Calculated properties

Task: estimate the r²SCAN+rVV10 result for CoBTe3 (P-3).
Answer: mean atomic volume 23.0 Å3/atom

Task: estimate the r²SCAN+rVV10 result for HfPbSe3 (Pnma).
Answer: mean atomic volume 26.7 Å3/atom

Q: What does r²SCAN give for In2Li3Se4F (I-4m2)?
A: The mean atomic volume is 22.1 Å3/atom.

Task: estimate the r²SCAN result for YPbF7 (P21).
Answer: mean atomic volume 15.5 Å3/atom

Task: estimate the r²SCAN+rVV10 result for PtY2Se4 (Pbam).
Answer: mean atomic volume 23.5 Å3/atom

Task: estimate the r²SCAN result for TaZn2Y2N5 (Cm).
Answer: mean atomic volume 13.4 Å3/atom

Task: estimate the r²SCAN+rVV10 result for VSe (P63/mmc).
Answer: mean atomic volume 18.1 Å3/atom
Measurements on VSe (P63/mmc) find a volume of 16.59 Å³/atom (diffraction).

Q: What does r²SCAN+U give for NiSbO3 (R-3)?
A: The mean atomic volume is 10.8 Å3/atom.